First-principles data

crystal  symmetry  case  theory  remark  highest zone-center phonon [cm⁻¹]  lab value
In2AlBAs4  No. 38  (001) in-plane biaxial strain of +2.25%, no out-of-plane cell relaxation  DFT (PBEsol)  without LO-TO splitting  499  -
Hf4CoPd intermetallic  No. 123  -  DFT (PBEsol)  without LO-TO splitting  174  -
Ti3Ir2CoAl3 intermetallic  No. 189  -  hybrid DFT (HSE06)  without LO-TO splitting  395  -
D019 Ni3Sn  -  biaxially strained by +0.8% in the (10-10) plane  hybrid DFT (HSE06)  without LO-TO splitting  257  -
SnGe3S2Se2  R3m  at 6 GPa  PET-OMAD-S (machine-learned potential)  without LO-TO splitting  256  -
NaGaSTe  No. 164  -  HSE06+D3(BJ)  without LO-TO splitting  358  -
MgSc2O4  R3m  -  DFT (PBEsol)  without LO-TO splitting  668  -
AgCuTlInS4  I-4  -  PET-OMat-S (machine-learned potential)  without LO-TO splitting  294  -
LaSb2O4Br  No. 123  -  DFT-LDA  without LO-TO splitting  526  -
YNi2Si2  I4/mmm  -  DFT (r2SCAN)  without LO-TO splitting  387  -
Ba2CuSeO6  No. 225  -  GAM  without LO-TO splitting  528  -
HfTiLi intermetallic  No. 129  -  hybrid DFT (HSE06)  without LO-TO splitting  326  -
ZrNb2N  P4/nmm  -  hybrid DFT (HSE06)  without LO-TO splitting  556  -
Ca2HgZnS4  R3m  -  DFT (PBEsol)  without LO-TO splitting  343  -
BeAu2SnS4  I-4  -  PET-OMat-S (machine-learned potential)  without LO-TO splitting  487  -
hexagonal close-packed Ir  -  biaxially strained by +3.6% in the (11-20) plane  DFT (PBEsol)  without LO-TO splitting  160  -
SrRhGeSi2  No. 107  -  PET-OMat-S (machine-learned potential)  without LO-TO splitting  322  -
Ga4Sb3P  P-43m  -4.5% uniaxial strain along [111]  DFT (PBEsol)  without LO-TO splitting  332  -
ScRhTe (scandium rhodium telluride)  No. 216  (001) in-plane biaxial strain of +2.25%, no out-of-plane cell relaxation  DFT (PBEsol)  without LO-TO splitting  214  -
VPtGa intermetallic  No. 216  -  PET-OMAD-S (machine-learned potential)  without LO-TO splitting  234  -
CdHg2Zn3Te6 (cadmium mercury zinc telluride)  No. 156  -  DFT (r2SCAN)  without LO-TO splitting  189  -
β-WP2  -  -  PET-OMAD-S (machine-learned potential)  without LO-TO splitting  520  highest zone-centre phonon 550 cm⁻¹ (single crystal, Raman scattering)
Hf2Ge  I4/mcm  +0.5% uniaxial strain along [110]  DFT (PBEsol)  without LO-TO splitting  259  -
V3Ag intermetallic  No. 223  -  DFT (PBEsol)  without LO-TO splitting  250  -